Simulation summary

r2SCAN+SOC predicts that AuBe5-type UNi$_5$ (+3% biaxial strain in the (001) plane, other dimensions held) has an energy relative to the unstrained cell of 29.49 meV/atom and a mean in-plane stress, positive in tension of 11.70 GPa.
PBEsol predicts that zircon-type ScVO4 (I41/amd) has an onset of strong absorption (10 per μm) of 3.503 eV, a reflectance at 589 nm of 19.47 %, a refractive index at 589 nm of 2.580, an extinction coefficient at 589 nm of 0.000, a refractive index at 193 nm of 2.668 and an extinction coefficient at 193 nm of 1.752.
PBEsol gives W2Ta3Ni (P4/mmm) (+6.75% shear strain between [001] and [100]) a density of states within about 0.2 eV of the Fermi level of 0.933 states/eV per atom, an energy relative to the unstrained cell of 17.93 meV/atom and a shear stress of 5.426 GPa.
vdW-DF3-opt1 gives PdNiAu$_6$ (I4/mmm) (+1% biaxial strain in the (001) plane) a theoretical band gap of 0.00 eV.
HSE06 gives Al2SiO5 (Pnnm) a theoretical smallest direct gap of 6.831 eV. When it is measured, the band gap is 9.2 eV (andalusite, 300 K, normal-incidence specular reflectance).
LDA gives Ga$_5$Al$_3$TeSe$_7$ (P3m1) (-1.5% biaxial strain in the (0001) plane) a hole mass (harmonic mean over directions) of 0.258 m_e.
MVS predicts that Al$_6$Si$_5$ (R-3c) (+2% uniaxial strain along [0001]) has a hole mass (harmonic mean over directions) of 0.361 m_e.
HSE06+D3(BJ) predicts that C10H10Br4N2Zn (P21/c) has a mean electron effective mass of 4.08 electron masses.
MACE-MPA-0 (machine-learned potential) predicts that CoRuP2 (P21/m) has a shear modulus (Hill average) of 72.11 GPa, a Young's modulus (Hill average) of 190.1 GPa, a Poisson's ratio (Hill average) of 0.318, a longitudinal speed of sound in a polycrystal of 6.098 km/s, a transverse speed of sound in a polycrystal of 3.148 km/s and an elastic Debye temperature of 450.2 K.
r2SCAN predicts that Pd$_5$Ag$_2$Se (I4mm) has a lowest optical phonon at the zone centre (negative if imaginary) of 38.15 cm⁻¹.
r2SCAN gives Ni2Ge3 (C2/c) a formation energy of -0.10 eV per atom.
rVV10 predicts that C14H24Ge2 (C2/m) (remark: doubtful) has a mean electron effective mass of 2.22 electron masses.
HSE06+D3(BJ) gives VOF2 (Imm2) (spins up-up-down-down) a theoretical band gap of 3.58 eV.
r2SCAN gives Ta$_6$W$_5$Mo (Immm) a density of states within about 0.4 eV of the Fermi level of 0.741 states/eV per atom.
LDA gives NaPb$_4$Ta$_3$O$_{12}$ (Im-3m) a theoretical band gap of 2.17 eV.
r2SCAN+D3(BJ)-ATM gives Y5O (R-3m) a formation energy of -0.99 eV per atom.
rev-vdW-DF2 predicts that TiReTe$_4$ (Pmmn) has a density of 8.097 g/cm³, a mean distance to the nearest neighbour of 2.720 Å, a lattice constant a of 3.576 Å, a lattice constant b of 13.58 Å, a lattice constant c of 6.288 Å and a mean distance from the Ti site to its 10 nearest neighbours of 3.077 Å.
HSE06+D3(BJ) gives C8H8I4 (P21/c) a volume of 14.9 Å³ per atom.
SOGGA predicts that Ni3O2 (Cmcm) (remark: doubtful) has a volume of 9.6 Å³ per atom.
r2SCAN predicts that Ru$_4$Co$_2$NiAl$_7$ (C2/m) has a density of states within about 0.4 eV of the Fermi level of 0.364 states/eV per atom.
SCAN+rVV10 gives CaRhAs (P2$_1$3) (at 2 GPa) a density of states within about 0.4 eV of the Fermi level of 0.290 states/eV per atom.
r2SCAN+rVV10 gives Ca$_2$MnI$_6$ (R-3) a shear modulus (Hill average) of 8.60 GPa, a Young's modulus (Hill average) of 21.69 GPa, an elastic constant C11 of 37.80 GPa, an elastic constant C12 of 10.74 GPa, an elastic constant C13 of 6.98 GPa and an elastic constant C33 of 19.58 GPa.
HSE06 predicts that TiTaIrNi$_5$ (Pmm2) has a volume of 12.2 Å³ per atom.
HSE06 gives Cs$_3$SO$_4$F (P-43m) a lattice constant a of 5.965 Å, a density of 4.021 g/cm³ and a mean distance to the nearest neighbour of 2.145 Å.
evGW0@r2SCAN predicts that an ultrathin sheet of WMoS$_3$Se (+2% uniaxial strain in its plane, at right angles to a shortest lattice vector) has a theoretical band gap of 2.65 eV.
PBEsol predicts that LaGaO$_3$ (Pm-3m) has a volume of 11.6 Å³ per atom. As measured, LaGaO3 (Pnma) has a volume of 11.74 Å³/atom (diffraction).
HSE06 gives PbSn4MgSe6 (P2/m) a theoretical band gap of 0.00 eV.
SCAN+rVV10 predicts that BaCoO$_2$H (P4/mmm) has a net magnetic moment of 0.42 μB per atom.
PBEsol+D3(BJ) gives Be$_2$Si$_2$BiAs$_3$ (C2) an onset of strong absorption (10 per μm) of 1.920 eV, a reflectance at 589 nm of 43.97 %, a refractive index at 589 nm of 4.785, an extinction coefficient at 589 nm of 0.832, a refractive index at 193 nm of 1.217 and an extinction coefficient at 193 nm of 2.654.
PBEsol+DMFT predicts that O1-NiO$_2$ (P-3m1) (-1.6% uniaxial strain along [1-100]) has a largest lasting moment of a d shell in the paramagnet of 0.056 μB and a largest instantaneous moment of a d shell of 1.189 μB.
LDA predicts that VCrIr$_6$ (P4/mmm) has a net magnetic moment of 0.15 μB per atom.
r2SCAN gives Ca$_2$IrZnC (P4/mmm) (at 5 GPa) a density of states within about 0.2 eV of the Fermi level of 0.425 states/eV per atom.